First-principles data

| Crystal | Symmetry | System | Method | Volume [Å³ per atom] | experiment |
|---|---|---|---|---|---|
| Nb3Ru5Ni4 | Pmmm, no. 47 | -1% (100) biaxial strain | HISS | 13 | - |
| ordered Cd0.25Hg0.75S | R3m, no. 160 | +1.2% uniaxial strain parallel to [11-20] | GAM | 28 | - |
| Ba5P4 | Cmce, no. 64 | - | r2SCAN | 33 | Ba5P4 (Pnma): volume 32.10 Å³/atom (diffraction) |
| IrIn2 | Fddd, no. 70 | - | PET-MAD-S 1.6 (machine-learned potential) | 20 | - |
| Pd3Ni3GeSi5 | P4mm, no. 99 | - | PET-OMat-S (machine-learned potential) | 13 | - |
| NbTiMoTe6 | P3m1 | - | rVV10 | 27 | - |
| L12 ScIr3 | - | under an applied pressure of 2 GPa | BEEF-vdW | 15 | - |
| 1T''-VTe2 | C2/m | - | rev-vdW-DF2 | 24 | - |
| Mg2HfIn | P4/mmm, no. 123 | - | HSEsol | 21 | - |
| RuGe | C2/m | +1% uniaxial strain along [001] | PBEsol | 15 | - |
| HgSbAs | R3m, no. 160 | - | rev-vdW-DF2 | 29 | - |
| Mo4V5CrCo2 | C2/m, no. 12 | - | PET-OMat-S (machine-learned potential) | 14 | - |
| ordered Hf0.5Zr0.5Fe2 | P-3m1, no. 164 | - | MACE-MPA-0 (machine-learned potential) | 14 | - |
| IrPtNi3Al5 | P4mm, no. 99 | +2.4% (001) biaxial strain | PBEsol | 13 | - |
| TaZr2C2 | P63/mmc | - | PBEsol | 14 | - |
| C6N6O3 | P21 | at 4 GPa | PET-OMAD-S+D3(BJ) (machine-learned potential) | 10 | - |
| Cd2HfZrN4 | Imma, no. 74 | ordered Imma structure with 62% unlike-atom pairs | PET-OMAD-S (machine-learned potential) | 12 | - |
| Sc2TiPd | P4/mmm, no. 123 | - | PBEsol | 19 | - |
| CuInBr4 | C2/m, no. 12 | +1.2% (100) biaxial strain | r2SCAN+D3(BJ) | 27 | - |
| KCdFBrCl | Pm, no. 6 | ordered Pm structure with 57% unlike-atom pairs | PBEsol | 27 | - |
| Ni2AgCu6Sn3 | Imm2, no. 44 | under an applied pressure of 20 GPa | PBEsol | 13 | - |
| Ti2W5 | C2/m, no. 12 | - | PET-OMat-S (machine-learned potential) | 16 | - |
| HfFe2Pd9 | P4/mmm, no. 123 | +2% (110) biaxial strain | PBEsol | 15 | - |
| Y2ScAlN4 | Pmm2 | - | PET-OMat-S (machine-learned potential) | 13 | - |